DFT results

At the r2SCAN+rVV10 level, RuTeS (P213) shows a bulk modulus K of 146 GPa.
At the r2SCAN+rVV10 level, silicon dioxide (C2/m) (non-spin-polarized) shows a ΔH_f of -3.02 eV per atom. Experimentally, SiO2 (alpha quartz, P3121) has a formation enthalpy of -910.94 kJ/mol, or -3.1471 eV/atom.
At the r2SCAN+U+rVV10 level, Cu2 O4 W1 (P-1) shows an average volume per atom of 12.2 Å^3/atom. Experimentally, Cu2 O4 W1 (P1) has a volume of 12.58 Å³/atom (diffraction).
According to r2SCAN+U+rVV10, the (012) surface of K2Pd2V2OS7 (P21) (remark: may be polar) has a surface energy γ of 0.46 J m⁻².
According to r2SCANh, Hf1 Ir4 Mg2 Zr1 (P4/mmm) has a magnetization M of 0.00 Bohr magnetons per atom.
According to HSE06, O11 Ta4 Tl2 (C2/c) has a ΔH_f of -2.56 eV per atom.
According to HSE06, lead sulphide (Pnma) has a calculated lowest direct bandgap of 1.75 eV. Experimentally, PbS (rocksalt, Fm-3m) has a smallest direct gap of 0.41 eV (300 K).
At the r2SCAN level, V6CN (P21/c) shows a ρ_calc of 5.90 g cm⁻³, a crystal binding energy relative to isolated atoms of 5.55 eV per atom and an electronic density of states at the Fermi level N(E_F) of 0.665 per eV per atom.
At the r2SCAN+D4 level, Bi6 Cl6 Mo1 O9 (P2_1/m) shows a ΔH_f of -1.58 eV per atom.
According to r2SCAN, Ga3 Ir3 Ni2 (R-3m) has a bulk modulus K of 238 GPa.
At the r2SCAN level, a Cu interstitial in Cr4 Gd4 O20 Si1 (C2/m) (remark: may include the filling of a band) shows a binding energy of a single interstitial Cu atom of 0.61 eV.
According to r2SCAN+rVV10, Ge1 Mg1 Sr3 Te2 (P4/nmm) has a bulk modulus K of 38 GPa.
At the r2SCAN level, Bi1 Ca1 Na1 O6 W1 (R3) shows an average volume per atom of 13.7 Å^3/atom.
At the r2SCAN level, alpha-zirconium monosilicide shows a ΔH_f of -0.98 eV per atom. Experimentally, it has a formation enthalpy of -35.3 kcal/mol (B27, 298 K).
At the r2SCAN level, Sr8Ca8Y7Ru8AsO48 (P1) shows a ρ_calc of 5.18 g cm⁻³ and a crystal binding energy relative to isolated atoms of 5.75 eV per atom.
At the r2SCAN level, an orthorhombic calcium zirconium oxide(014) slab (Pnma) shows a surface energy γ of 1.44 J m⁻².
According to r2SCAN+rVV10, a F4 O20 Sb1 Sr8 Ta3 Zn4(10-1) slab (P1) has a surface energy γ of 1.21 J m⁻².
According to HSE06, Cs2GeSi (C2/c) has a calculated lowest direct bandgap of 2.06 eV and a calculated energy gap including spin-orbit interaction of 2.04 eV.
At the r2SCAN level, Al1 Ga1 Ti2 (Fm-3m) shows a ΔH_f of -0.31 eV per atom.
At the HSE06 level, MgAl2O4 (Cmm2) shows a calculated lowest direct bandgap of 6.77 eV, a ρ_calc of 3.58 g cm⁻³ and a formation energy ΔE_cp relative to the most competing phases of 23 meV atom⁻¹. In experiments on MgAl2O4 (Fd-3m), the density is 3.57 g/cm³.
According to r2SCAN0, Nb1 O6 Ta1 Zn1 (C2/m) has a magnetization M of 0.00 Bohr magnetons per atom.
At the HSE06 level, Al4 Ni3 O9 (P-1) shows a calculated lowest direct bandgap of 4.53 eV.
According to HSE06, Nd8 O9 Se3 (P2_1/m) (remark: 4f levels left out) has a calculated band-gap energy of 3.56 eV.
According to r2SCAN, an Au3 Be4 Pd2 Rh1(001) slab (Amm2) (remark: on the RhAu side of (001), with the saddle 0.62 eV below the gas) has an E_a(H2(g) dissociative adsorption, r2SCAN) of 0 eV.